trigonal HgO in #154
functional: PBE0
calculated widest gap near the Fermi level: 3.128 eV
calculated gap between filled and empty levels: 3.128 eV
measured: HgO (Pnma): band gap = 2.2 eV (at an unstated temperature)

stannite MgCu2SnSe4, neutral Se vacancy, 32-atom cell
functional: HSE06
calculated widest gap near the Fermi level: 1.067 eV
calculated gap between filled and empty levels: 1.067 eV

ScGa3Al2N6 in R3, P substituting for N (site 2 of 4), 1 in 24
functional: HSE06
calculated widest gap near the Fermi level: 3.695 eV
calculated gap between filled and empty levels: 3.695 eV

trigonal MgZn2SeTe2 in #156, neutral Zn-on-Te antisite defect (next to 3 Mg and 1 Zn), 24-atom cell
functional: HSE06
calculated widest gap near the Fermi level: 0.762 eV
calculated gap between filled and empty levels: 0.438 eV

trigonal InGa2AlSe4 in #156
functional: HSE06+D3(BJ)
calculated widest gap near the Fermi level: 1.551 eV
calculated gap between filled and empty levels: 1.551 eV

PdAg2F6 in P-31m
functional: LMBJ
calculated widest gap near the Fermi level: 1.433 eV
calculated gap between filled and empty levels: 1.433 eV

tetragonal Tl5HgNb2S8 in #119, far pair
functional: HSE06
calculated widest gap near the Fermi level: 1.490 eV
calculated gap between filled and empty levels: 1.490 eV

tetragonal GaNbO4 in #82
functional: DD-RSH-CAM
calculated widest gap near the Fermi level: 9.313 eV
calculated gap between filled and empty levels: 9.313 eV

monoclinic Cd5S3Te2 in #8, Br replacing Te, 1 in 6
functional: r²SCAN
calculated widest gap near the Fermi level: 0.816 eV
calculated gap between filled and empty levels: 0.000 eV
measured: CdS0.6Te0.4 (alloy): optical gap = 1.54 eV (film, direct allowed transition, Tauc plot)

WO3 in Pm-3m, Cu substituting for W, 25% Cu
functional: HSE06
calculated widest gap near the Fermi level: 2.057 eV
measured: undoped WO3 (P21/c): band gap = 2.8 eV (approximate)

monoclinic Na2Ga2SSe3 in #5
functional: LDA
calculated widest gap near the Fermi level: 1.819 eV
calculated gap between filled and empty levels: 1.819 eV

CuMoO4-III, Mg replacing Cu, 1 in 4
functional: HSE06
remark: not the ground state
calculated widest gap near the Fermi level: 2.845 eV
calculated gap between filled and empty levels: 2.845 eV
net spin moment of the cell: 3 μB
largest spin moment on one atom: 0.778 μB

triclinic Ga4B4P5TeSb2 in #1, close pair
functional: LDA
remark: doubtful
calculated widest gap near the Fermi level: 0.614 eV

grossite CaAl4O7
functional: HSEsol
calculated widest gap near the Fermi level: 5.859 eV
calculated gap between filled and empty levels: 5.859 eV

trigonal InCdGaF6 in #149, neutral F vacancy, 27-atom cell
functional: PBEsol
remark: doubtful
calculated widest gap near the Fermi level: 1.013 eV

ZrSe2I2, Hf replacing Zr in a sheet, 25% Hf
functional: TASK
calculated widest gap near the Fermi level: 2.050 eV
calculated gap between filled and empty levels: 2.050 eV